Simulation summary

LaV2Si2C in #123 (with the lattice vectors of LaMo2Si2C) was studied in PBEsol, where its ρ_0λ along c equals 31.78 10⁻¹⁶ Ω m². Ag2CdSiSe4 in #121 was studied in PET-OMAD-S (machine-learned potential) (remark: without LO-TO splitting), where its highest Γ-point phonon frequency equals 397 cm⁻¹. Cs2CaS2O8 in #166 was studied in mBJ (remark: doubtful), where its electron band mass equals 2.95 m₀. Within PBEsol+SOC, Co5Si in Cmmm is found to have a DOS near E_F (about ±0.2 eV) of 1.210 states/eV per atom, a maximum spin magnetic moment on a single atom of 1.266 Bohr magnetons and a max. abs. orbital moment on a single atom of 0.048 Bohr magnetons. Within MN12-SX, In3Ga3AlSb7 in #160 is found to have a calculated energy band gap of 0.0 eV. Within PET-OMat-S (machine-learned potential), Sc3Ru2Zn in #123 is found to have an elastic tensor component C44 of 44.58 GPa, a ν_H of 0.304, a longitudinal wave velocity of the polycrystalline aggregate of 5.061 km/s, a transverse elastic wave velocity in the polycrystal of 2.685 km/s and a θ_D^el of 344.2 K. In4NSb3 in #160 was studied in PBEsol, where its DOS near E_F (about ±0.2 eV) equals 0.196 states/eV per atom. ordered Ga0.25Al0.75As0.75P0.25 in #25 was studied in PBEsol, where its E_f equals -0.4 eV per atom. Within HLE16, Mg2GeO4 in Fd-3m is found to have a direction-averaged optical dielectric constant of 2.903, a polarization-averaged long-wavelength refractive index of 1.704 and a birefringence (n_e − n_o) of 0.000. Experimentally, it has a refractive index of 1.769 (powder, at 589 nm, grain immersion in white light). Within SevenNet-l3i5 (machine-learned potential), ordered Ba0.5Sr0.25Ca0.25S in #65 is found to have a volume of 30 A^3/atom. Within LDA, WSi in P4/nmm (+1% uniaxial strain along [100]) (remark: without LO-TO splitting) is found to have a highest Γ-point phonon frequency of 387 cm⁻¹. Within SevenNet-l3i5 (machine-learned potential), RbCa2TaO5 in Immm is found to have a lowest optical phonon frequency at Γ (imaginary shown as negative) of 89.28 cm⁻¹. Within PBEsol, HfPd2Ag in #139 (with the lattice vectors of HfPd2Cu) (remark: without LO-TO splitting) is found to have a highest Γ-point phonon frequency of 215 cm⁻¹. In2Ga3AsBi4 in #44 was studied in r2SCAN+rVV10 (remark: doubtful: it includes the strain energy of another functional's geometry), where its E_f equals 0.0 eV per atom. BaLaN in #129 was studied in HSE12s (remark: doubtful: differences from other cells or methods may come from unequal k-meshes, smearings or other settings; without LO-TO splitting), where its highest Γ-point phonon frequency equals 390 cm⁻¹. GaBNP in #26 (ε = -3.6% along [100], all other strain components zero) was studied in r2SCAN, where its nearest-neighbor distance averaged over all atoms equals 1.781 Å, its shortest bond length from B to its first coordination sphere equals 1.601 Å and its maximum first-shell B–neighbour separation r_max equals 1.665 Å.